Compound, Space group, Case, Functional, Remark, Result, experiment
ordered AlP0.5As0.5, Pm, -, GFN1-xTB (tight binding), -, incompressibility 69 GPa, -
BaMgOSe, Pm, -, DFT (PBE), -, crystallographic density Dx 4.423 g/cm3; average nearest-neighbor distance 2.291 Å; a-axis length 7.133 Å; unit-cell edge length b 3.908 Å; cell length c 13.85 Å; conventional unit-cell parameter β 93.68 degrees, -
NiCu2, C2/m, -, DFT (PBE), -, formation enthalpy 0.02 eV per atom, -
K2SnCl6, Fm-3m, +2.4% [110] uniaxial strain, PET-MAD-S 1.6 (machine-learned potential), -, total energy per atom referenced to zero strain 1.043 meV per atom; uniaxial tensile stress (negative in compression) 0.470 GPa, -
CdCuAl2, P-3m1, -, PET-MAD-S 1.6 (machine-learned potential), without LO-TO splitting, highest Γ-point phonon frequency 290 cm⁻¹, -
Ti3V2CN4, R3m, at a pressure of 6 GPa, DFT (PBEsol), -, dilatation ΔV/V -1.842 %, -
Ga3PAs2, P3m1, with the lattice vectors of Al3PAs2, r2SCAN meta-GGA, -, direction-averaged hole mass mh (harmonic mean) 0.141 m₀, -
Pd4GeV, P-6m2, -, MACE-MPA-0 (machine-learned potential), -, formation enthalpy -0.26 eV per atom, -
Fe2PtNi, I4/mmm, -, DFT (PBEsol), -, crystallographic density Dx 12.51 g/cm3; average nearest-neighbor distance 2.568 Å; a-axis length 3.632 Å; cell length c 7.353 Å; Ni-site bond length averaged over the 12 nearest neighbours 2.579 Å, -
Sn6SSe3Te2, Cm, with the lattice vectors of Ge6SSe3Te2, DFT (PBE), -, calculated bandgap energy 0.00 eV, -
ordered Zn0.5Hg0.5S0.75Se0.25, Pmm2, +0.8% [100] uniaxial strain, DFT (PBE), -, a-axis length 4.109 Å; unit-cell edge length b 8.106 Å; cell length c 5.831 Å; crystallographic density Dx 6.045 g/cm3; average nearest-neighbor distance 2.450 Å; distance from selenium to the closest atom in its first coordination shell 2.481 Å, -
CaF2-type CoSi2, -, -, DFT (PBE), -, a-axis length 5.358 Å; crystallographic density Dx 4.971 g/cm3; average nearest-neighbor distance 2.320 Å; distance from cobalt to the closest atom in its first coordination shell 2.320 Å; longest Co–X distance (X = first-shell neighbor) 2.320 Å, "a = 5.365 Å, density 4.94 g/cm³ (fluorite, pycnometry)"
La2ScGaO6, P4/mmm, -, DFT (PBE), -, direction-averaged hole mass mh (harmonic mean) 0.794 m₀, -
TiAl, P4/nmm, -, r2SCAN meta-GGA, -, a-axis length 2.831 Å; cell length c 8.145 Å; crystallographic density Dx 3.807 g/cm3; average nearest-neighbor distance 2.830 Å, TiAl (P4/mmm): density 3.91 g/cm³
ordered Mg0.25Cd0.25Zn0.5O, Pmm2, under biaxial strain of -2% in the (100) plane, r2SCAN meta-GGA, doubtful, direction-averaged hole mass mh (harmonic mean) 0.748 m₀, -
RuCoSi4, P4/mmm, -, r2SCAN meta-GGA, without LO-TO splitting, highest Γ-point phonon frequency 389 cm⁻¹, -
ordered Cd0.8Hg0.2S0.2Se0.8, R3m, -, DFT (PBE), -, mean atomic volume 28.7 Å3/atom, -
ordered Ca0.5Sr0.5TiO3, Pmm2, +0.75% [100] uniaxial strain, r2SCANh, -, calculated smallest direct gap 3.579 eV, -
ZnMn5Ir2, Amm2, -, MACE-MPA-0 (machine-learned potential), -, Hill shear modulus 69.65 GPa; Hill-averaged Young's modulus 167.7 GPa; Hill-averaged Poisson ratio 0.204; polycrystalline P-wave velocity 4.006 km/s; aggregate shear-wave velocity VS 2.444 km/s; Debye temperature from elastic constants 342.6 K, -
Al3PAs2, Imm2, -, PET-OMAD-S (machine-learned potential), -, Debye temperature from elastic constants 399.0 K, -
HfSiC2, R3m, -, r2SCAN meta-GGA, -, static dielectric constant κ 15.3, -
SnPI, P3m1, -, r2SCAN+rVV10, -, mean atomic volume 29.5 Å3/atom, -
ordered Mg0.5Cd0.5SnO3, R3, -, MACE-MPA-0 (machine-learned potential), -, Hill shear modulus 56.48 GPa; Hill-averaged Young's modulus 148.6 GPa; elastic stiffness coefficient c11 258.4 GPa; elastic stiffness coefficient c12 120.7 GPa; elastic stiffness coefficient c13 75.40 GPa; elastic stiffness coefficient c33 181.8 GPa, -
Ti3Mn3InP, Amm2, on the lattice of Ti3Mn3InAs, DFT (PBEsol), doubtful, average nearest-neighbor distance 2.514 Å; P-site bond length averaged over the 12 nearest neighbours 2.735 Å, -